Within PBE, MgSc (R-3m) is found to have a cell volume per atom of 24.4 Å3/atom.
cubic HfN (F-43m) was studied in PET-MAD-S 1.6 (machine-learned potential), where its cell volume per atom equals 14.7 Å3/atom. Measurements on HfN (Fm-3m) find a volume of 11.53 Å³/atom (diffraction).
PdCo2GeSi2 (P4mm) (at 4 GPa) was studied in MACE-MPA-0 (machine-learned potential), where its cell volume per atom equals 12.5 Å3/atom.
Within SevenNet-l3i5 (machine-learned potential), monoclinic Ir2Ni6GeSi7 (Pm) (biaxial ε_∥ = -0.5%, (001) plane) is found to have a cell volume per atom of 13.0 Å3/atom.
Within PET-OMAD-S (machine-learned potential), layered perovskite Sr2MoO4 (I4/mmm) (+3% biaxial strain in the (001) plane) is found to have a cell volume per atom of 14.2 Å3/atom.
Within r2SCAN, cubic B4P3N (P-43m) is found to have a cell volume per atom of 10.1 Å3/atom.
Within PBEsol, cubic MnFe2Si (Fm-3m) is found to have a cell volume per atom of 10.5 Å3/atom. In experiments on MnFe2Si (Fm-3m), the volume is 10.92 Å³/atom (diffraction).
orthorhombic ordered Sn0.5Si0.5O2 (Cmmm) (biaxial ε_∥ = -0.5%, (001) plane) was studied in PET-OMAD-S (machine-learned potential), where its cell volume per atom equals 9.9 Å3/atom.
Within PBEsol, CuSe (P63mc) is found to have a cell volume per atom of 19.7 Å3/atom. Measurements on CuSe (P63/mmc) find a volume of 19.31 Å³/atom (diffraction).
Within r2SCAN, cubic K2Te (Fm-3m) is found to have a cell volume per atom of 45.7 Å3/atom. Experimentally, it has a volume of 46.50 Å³/atom (diffraction).
Within PBE+D3, 1T-SnSe2 (P-3m1) (+1% uniaxial strain along [11-20]) is found to have a cell volume per atom of 27.0 Å3/atom. In experiments on unstrained SnSe2 (P-3m1), the volume is 25.74 Å³/atom (diffraction).
rhombohedral Hf2Zr2TiS10 (R-3m) was studied in PBEsol, where its cell volume per atom equals 17.9 Å3/atom.
monoclinic PdNiSi2 (P21/m) (biaxial ε_∥ = +1.5%, (001) plane) was studied in PET-MAD-S 1.6 (machine-learned potential), where its cell volume per atom equals 13.5 Å3/atom.
Within PBE, orthorhombic Hg2Zn2TeSe3 (Fmm2) is found to have a cell volume per atom of 28.4 Å3/atom.
orthorhombic IrRh (Pmmm) (uniaxial [001] strain of -1.5%) was studied in PBE, where its cell volume per atom equals 14.2 Å3/atom.
thortveitite-type In2Ge2O7 (C2/m) (at 2.5 gigapascals) was studied in SevenNet-l3i5 (machine-learned potential), where its cell volume per atom equals 13.2 Å3/atom. As measured, In2Ge2O7 (C2/m) at ambient pressure has a volume of 12.54 Å³/atom (diffraction).
Within rSCAN, ZnGeN2 (P3m1) is found to have a cell volume per atom of 11.5 Å3/atom. As measured, ZnGeN2 (Pna21) has a volume of 11.40 Å³/atom (diffraction).
Within PET-MAD-S 1.6 (machine-learned potential), orthorhombic ordered PbS0.5Te0.5 (Pmmn) is found to have a cell volume per atom of 30.9 Å3/atom.
Within PBEsol, hexagonal ordered W0.5Mo0.5N (P63/mmc) (biaxial ε_∥ = +1.5%, (0001) plane) is found to have a cell volume per atom of 10.1 Å3/atom.
monoclinic ordered Sn0.25Ge0.5625Si0.1875 (Cm) (biaxial ε_∥ = -2%, (100) plane) was studied in GFN1-xTB (tight binding), where its cell volume per atom equals 24.8 Å3/atom.
Within GFN1-xTB (tight binding), tetragonal ZrSi5N8 (I-4) is found to have a cell volume per atom of 11.0 Å3/atom.
Within rVV10, rhombohedral Mn2Co4GeSb (R-3m) is found to have a cell volume per atom of 12.9 Å3/atom.
orthorhombic LaLu2NbO7 (Cmcm) was studied in PBE, where its cell volume per atom equals 13.3 Å3/atom.
Within r2SCAN, B2 NiAl (Pm-3m) is found to have a cell volume per atom of 11.7 Å3/atom. As measured, NiAl (Pm-3m) has a volume of 11.96 Å³/atom (diffraction).
Within MACE-MPA-0 (machine-learned potential), cubic FeSb3 (Im-3) (uniaxial [111] strain of -0.8%) is found to have a cell volume per atom of 23.7 Å3/atom.
cubic Yb2Ti2O7 (Fd-3m) was studied in PBEsol (remark: doubtful), where its cell volume per atom equals 11.2 Å3/atom. Measurements on it find a volume of 11.48 Å³/atom (293 K, diffraction).
Within LDA, rhombohedral ordered Sn0.25Si0.25Ge0.5 (R3m) (biaxial ε_∥ = +3%, (0001) plane) is found to have a cell volume per atom of 24.9 Å3/atom.
orthorhombic HfZr2SnO8 (Amm2) was studied in MACE-MPA-0 (machine-learned potential), where its cell volume per atom equals 11.7 Å3/atom.
WMoSe4 (Pmma) was studied in PBE+D3(BJ), where its cell volume per atom equals 19.8 Å3/atom.
Within PBEsol, rhombohedral Li2BiSbO6 (R3) is found to have a cell volume per atom of 11.0 Å3/atom.
orthorhombic FeMnNi (Fmm2) was studied in PET-OMat-S (machine-learned potential), where its cell volume per atom equals 11.3 Å3/atom.
Within PBEsol, YTaO4 (P21) (+2.4% biaxial strain in the (001) plane) is found to have a cell volume per atom of 12.0 Å3/atom. When unstrained YTaO4 (P2/c) is measured, the volume is 12.21 Å³/atom (diffraction).